{"formula": "LaMo5O8 (lanthanum molybdenum oxide)", "sg": "P2_1/c, no. 14", "xc": "r2SCAN", "remark": "the magnetic order is undecided", "maximum magnetic moment on an individual atom [Bohr magnetons]": 0.42, "J_s [T]": 0.00, "E(lowest non-FM order) − E(FM) [meV per magnetic atom]": -1}
{"formula": "K2CeMnO4 (potassium cerium manganese oxide)", "sg": "P2/m, no. 10", "xc": "r2SCAN+U", "maximum magnetic moment on an individual atom [Bohr magnetons]": 4.29, "J_s [T]": 0.00, "E(lowest non-FM order) − E(FM) [meV per magnetic atom]": -1}
{"formula": "Mn8Si2B3", "sg": "Pmmn", "xc": "r2SCAN", "remark": "the magnetic order is undecided", "maximum magnetic moment on an individual atom [Bohr magnetons]": 3.16, "J_s [T]": 0.00, "magnitude of the spin polarisation P at the Fermi energy [%]": 0.00, "E(lowest non-FM order) − E(FM) [meV per magnetic atom]": -3}
{"formula": "Ba2NiReO6 (barium nickel rhenium oxide)", "sg": "Fm-3m, no. 225", "lab value": "Ba2NiReO6 (six-layer hexagonal, P3m1): ordered moment 1.6 μB (for Ni, along c, neutron powder diffraction)", "xc": "r2SCAN", "remark": "the magnetic order is undecided", "maximum magnetic moment on an individual atom [Bohr magnetons]": 1.69, "magnitude of the spin polarisation P at the Fermi energy [%]": 0.00}
{"formula": "Ga2V4O9", "sg": "P-3c1", "xc": "r2SCAN+rVV10", "maximum magnetic moment on an individual atom [Bohr magnetons]": 1.48, "J_s [T]": 0.00, "E(lowest non-FM order) − E(FM) [meV per magnetic atom]": -16}
{"formula": "orthorhombic CrTmO3", "lab value": "ordered moment 2.58 μB (for Cr, 4.2 K)", "xc": "r2SCAN", "remark": "4f moments left out", "maximum magnetic moment on an individual atom [Bohr magnetons]": 2.34, "J_s [T]": 0.00, "E(lowest non-FM order) − E(FM) [meV per magnetic atom]": -28}
{"formula": "Ho3CoO6 (holmium cobalt oxide)", "sg": "Cmc2_1, no. 36", "xc": "r2SCAN", "remark": "4f moments left out; the magnetic order is undecided", "maximum magnetic moment on an individual atom [Bohr magnetons]": 2.72, "J_s [T]": 0.36, "E(lowest non-FM order) − E(FM) [meV per magnetic atom]": 2}
{"formula": "MgNi3B (magnesium nickel boride)", "sg": "Pm-3m, no. 221", "xc": "r2SCAN", "remark": "the magnetic order is undecided", "maximum magnetic moment on an individual atom [Bohr magnetons]": 0.17, "J_s [T]": 0.11, "magnitude of the spin polarisation P at the Fermi energy [%]": 5, "E(lowest non-FM order) − E(FM) [meV per magnetic atom]": 2}
{"formula": "Ruddlesden-Popper RuBa2O4", "xc": "vdW-DF-cx", "remark": "the magnetic order is undecided", "maximum magnetic moment on an individual atom [Bohr magnetons]": 0.46, "J_s [T]": 0.00, "magnitude of the spin polarisation P at the Fermi energy [%]": 0.00, "E(lowest non-FM order) − E(FM) [meV per magnetic atom]": -6}
{"formula": "tetrataenite (NiFe)", "lab value": "Fe0.5Ni0.5 (alloy, Fm-3m): ordered moment 2.6 μB (for Fe, neutron diffraction and magnetometry); NiFe (Fm-3m): saturation magnetisation 1.6 T (nominal composition, typical value)", "xc": "r2SCAN", "maximum magnetic moment on an individual atom [Bohr magnetons]": 2.95, "J_s [T]": 1.85, "magnitude of the spin polarisation P at the Fermi energy [%]": 55, "E(lowest non-FM order) − E(FM) [meV per magnetic atom]": 137}
{"formula": "Co3Pd8", "sg": "C2/m", "xc": "r2SCAN", "maximum magnetic moment on an individual atom [Bohr magnetons]": 2.29, "J_s [T]": 0.68, "magnitude of the spin polarisation P at the Fermi energy [%]": 65, "E(lowest non-FM order) − E(FM) [meV per magnetic atom]": 25}
{"formula": "Mg8V5O16 (magnesium vanadium oxide)", "sg": "C2/m, no. 12", "xc": "r2SCAN+U", "remark": "the magnetic order is undecided", "maximum magnetic moment on an individual atom [Bohr magnetons]": 1.50, "J_s [T]": 0.00, "E(lowest non-FM order) − E(FM) [meV per magnetic atom]": -37}
{"formula": "Sr2CuB2O6", "sg": "P2_1/c, no. 14", "xc": "r2SCAN+U", "remark": "the magnetic order is undecided", "maximum magnetic moment on an individual atom [Bohr magnetons]": 0.68, "J_s [T]": 0.09, "E(lowest non-FM order) − E(FM) [meV per magnetic atom]": 0.0}
{"formula": "kusachiite (CuBi2O4)", "lab value": "ordered moment 0.93 μB (for Cu, 1.5 K, neutron powder diffraction)", "xc": "r2SCAN", "maximum magnetic moment on an individual atom [Bohr magnetons]": 0.61, "J_s [T]": 0.00, "E(lowest non-FM order) − E(FM) [meV per magnetic atom]": -11}
{"formula": "intermetallic Y4ZnGa3", "sg": "Imm2, no. 44", "xc": "r2SCAN", "maximum magnetic moment on an individual atom [Bohr magnetons]": 0.12, "J_s [T]": 0.06, "magnitude of the spin polarisation P at the Fermi energy [%]": 33, "E(lowest non-FM order) − E(FM) [meV per magnetic atom]": 13}
{"formula": "perovskite TiYO3", "sg": "Pnma, no. 62", "lab value": "ordered moment 0.77 μB (powder, for Ti, low temperature, neutron diffraction), net moment 0.168 μB/atom (in a field of 7 T along the easy axis, at 5 K, by SQUID magnetometry, on a single crystal)", "xc": "r2SCAN", "maximum magnetic moment on an individual atom [Bohr magnetons]": 0.65, "J_s [T]": 0.20, "E(lowest non-FM order) − E(FM) [meV per magnetic atom]": 10}
{"formula": "MnOsGe (manganese osmium germanide)", "sg": "C2/m, no. 12", "xc": "r2SCAN", "maximum magnetic moment on an individual atom [Bohr magnetons]": 3.62, "J_s [T]": 0.00, "magnitude of the spin polarisation P at the Fermi energy [%]": 0.00, "E(lowest non-FM order) − E(FM) [meV per magnetic atom]": -81}
{"formula": "KFeCr2O8 (potassium iron chromium oxide)", "sg": "C2/m, no. 12", "xc": "r2SCAN+U", "maximum magnetic moment on an individual atom [Bohr magnetons]": 3.99, "J_s [T]": 0.00, "E(lowest non-FM order) − E(FM) [meV per magnetic atom]": -7}
{"formula": "ScMnSi (scandium manganese silicide)", "sg": "P-62m, no. 189", "xc": "r2SCAN", "maximum magnetic moment on an individual atom [Bohr magnetons]": 3.38, "J_s [T]": 0.00, "magnitude of the spin polarisation P at the Fermi energy [%]": 0.00, "E(lowest non-FM order) − E(FM) [meV per magnetic atom]": -71}
{"formula": "Y6AlSi2 (yttrium aluminum silicide)", "sg": "P-62m, no. 189", "xc": "r2SCAN", "maximum magnetic moment on an individual atom [Bohr magnetons]": 0.42, "J_s [T]": 0.24, "magnitude of the spin polarisation P at the Fermi energy [%]": 88, "E(lowest non-FM order) − E(FM) [meV per magnetic atom]": 30}
{"formula": "intermetallic Ba5Ag2", "sg": "C2/c, no. 15", "xc": "r2SCAN", "remark": "the magnetic order is undecided", "maximum magnetic moment on an individual atom [Bohr magnetons]": 0.06, "J_s [T]": 0.02, "magnitude of the spin polarisation P at the Fermi energy [%]": 11}
{"formula": "Ni9O10 (nickel oxide)", "sg": "P-1, no. 2", "xc": "r2SCAN+U", "maximum magnetic moment on an individual atom [Bohr magnetons]": 1.66, "J_s [T]": 0.00, "E(lowest non-FM order) − E(FM) [meV per magnetic atom]": -69}
{"formula": "MnPd12Bi3", "sg": "Im-3m", "xc": "r2SCAN", "maximum magnetic moment on an individual atom [Bohr magnetons]": 4.33, "J_s [T]": 0.00, "magnitude of the spin polarisation P at the Fermi energy [%]": 0.00, "E(lowest non-FM order) − E(FM) [meV per magnetic atom]": -5}
{"formula": "betaII-FeLi2SiO4", "xc": "r2SCANh", "maximum magnetic moment on an individual atom [Bohr magnetons]": 3.31, "J_s [T]": 0.00, "E(lowest non-FM order) − E(FM) [meV per magnetic atom]": -6}
{"formula": "intermetallic Fe8Zn", "sg": "I4/mmm, no. 139", "xc": "r2SCAN", "maximum magnetic moment on an individual atom [Bohr magnetons]": 2.81, "J_s [T]": 2.29, "magnitude of the spin polarisation P at the Fermi energy [%]": 49, "E(lowest non-FM order) − E(FM) [meV per magnetic atom]": 230}
{"formula": "intermetallic Y12MgNi6", "sg": "Im-3, no. 204", "xc": "r2SCAN", "remark": "the magnetic order is undecided", "maximum magnetic moment on an individual atom [Bohr magnetons]": 0.06, "J_s [T]": 0.04, "magnitude of the spin polarisation P at the Fermi energy [%]": 2, "E(lowest non-FM order) − E(FM) [meV per magnetic atom]": 1}
{"formula": "Cs2VCl6 (cesium vanadium chloride)", "sg": "Fm-3m, no. 225", "xc": "r2SCAN", "maximum magnetic moment on an individual atom [Bohr magnetons]": 0.94, "J_s [T]": 0.00}
{"formula": "intermetallic Mn3Co4Ga", "sg": "I4/mmm, no. 139", "xc": "r2SCAN", "maximum magnetic moment on an individual atom [Bohr magnetons]": 3.12, "J_s [T]": 1.55, "magnitude of the spin polarisation P at the Fermi energy [%]": 72}
{"formula": "intermetallic Hf2AuAl3", "sg": "R-3m, no. 166", "xc": "r2SCAN", "maximum magnetic moment on an individual atom [Bohr magnetons]": 0.21, "J_s [T]": 0.07, "magnitude of the spin polarisation P at the Fermi energy [%]": 2, "E(lowest non-FM order) − E(FM) [meV per magnetic atom]": 6}
{"formula": "CoInF6 (cobalt indium fluoride)", "sg": "R-3, no. 148", "xc": "r2SCAN", "maximum magnetic moment on an individual atom [Bohr magnetons]": 3.12, "J_s [T]": 0.00}
{"formula": "Ti3Sb (titanium antimonide)", "sg": "I4/mcm, no. 140", "xc": "r2SCAN", "remark": "the magnetic order is undecided", "maximum magnetic moment on an individual atom [Bohr magnetons]": 0.28, "J_s [T]": 0.00, "magnitude of the spin polarisation P at the Fermi energy [%]": 0.00, "E(lowest non-FM order) − E(FM) [meV per magnetic atom]": -1}
{"formula": "Ho2CoC (holmium cobalt carbide)", "sg": "Immm, no. 71", "xc": "r2SCAN", "remark": "4f moments left out", "maximum magnetic moment on an individual atom [Bohr magnetons]": 1.15, "J_s [T]": 0.00, "magnitude of the spin polarisation P at the Fermi energy [%]": 0.00, "E(lowest non-FM order) − E(FM) [meV per magnetic atom]": -32}